Computed values

## Zn₃CaO₄ in I-42m, tetragonal
DFT (PBEsol) results
volume: 13.0 Å³/atom

## MoZrN₂ in P-3m1, trigonal
MACE-MPA-0 (machine-learned potential) results
volume: 11.4 Å³/atom

## Mo₄SSe₇ in Cm, monoclinic, +1.6% (100) biaxial strain
PBE+D3(BJ) results
volume: 19.9 Å³/atom

## MgNaHCl₂ in P2/m, monoclinic
SevenNet-0+D3(BJ) (machine-learned potential) results
volume: 17.4 Å³/atom

## Sr2HfTiO6 in P4/mmm, at 8 GPa
DFT (PBEsol) results
volume: 12.4 Å³/atom

## FeCoMn₂ in P4/mmm, tetragonal
SevenNet-l3i5 (machine-learned potential) results
remark: doubtful: it relaxed to a cell whose proportions differ from the given one's by over 8%
volume: 10.5 Å³/atom

## rock-salt titanium mononitride in Fm-3m, cubic, [110] axis strained uniaxially by +1%
DFT (PBEsol) results
volume: 9.3 Å³/atom
observed: unstrained TiN (Fm-3m): volume 9.51 Å³/atom (diffraction)

## CdSnGe2O7 in C2, +1% uniaxial strain along [100]
DFT (r2SCAN) results
volume: 13.0 Å³/atom

## Nb₃Ta₅C₈ in R3m, rhombohedral, [0001] axis strained uniaxially by +0.75%
PET-OMAD-S (machine-learned potential) results
volume: 11.0 Å³/atom

## InBN2 in P3m1
MACE-MPA-0 (machine-learned potential) results
volume: 10.5 Å³/atom

## ZnCdSeTe in P3m1, trigonal
RPBE results
volume: 30.8 Å³/atom

## SnSi2O6 in C222, at 4 GPa
DFT (PBE) results
volume: 15.9 Å³/atom

## α-quartz silicon dioxide
DFT (PBE) results
volume: 13.4 Å³/atom
observed: volume 12.56 Å³/atom (diffraction)

## silicon carbide (SiC) in Cm, monoclinic
DFT (PBE) results
volume: 10.6 Å³/atom
observed: SiC (24-layer polytype, R3m): volume 10.37 Å³/atom (diffraction)

## Sc2Se2Te in R3m
PBE+D3(BJ) results
volume: 24.7 Å³/atom

## Mg₂GeZnO₄ in P4mm, tetragonal
SevenNet-l3i5 (machine-learned potential) results
volume: 12.3 Å³/atom

## MoWRe₂O₁₂ in P4mm, tetragonal, +1.6% (001) biaxial strain
DFT (PBEsol) results
volume: 13.7 Å³/atom

## D03 AlCu₃
DFT (LDA) results
volume: 11.6 Å³/atom

## Fe₄CSi₃ in R3, rhombohedral
DFT (LDA) results
volume: 9.9 Å³/atom

## MoTi₃Si₃Ge in Pmm2, orthorhombic, +2.4% (100) biaxial strain
DFT (r2SCAN) results
volume: 15.2 Å³/atom

## rock-salt sodium bromide
DFT (r2SCAN) results
volume: 26.2 Å³/atom
observed: volume 26.64 Å³/atom (diffraction)

## Ti₃HfSi₄ in Pm, monoclinic, -2% (001) biaxial strain
DFT (r2SCAN) results
volume: 15.0 Å³/atom

## ZrHf₃O₈ in Pmm2, orthorhombic, +3% (010) biaxial strain
PET-OMat-S+D3(BJ) (machine-learned potential) results
volume: 11.5 Å³/atom

## KO₃Br in R3m, rhombohedral
DFT (LDA) results
volume: 14.8 Å³/atom
observed: volume 16.95 Å³/atom (diffraction)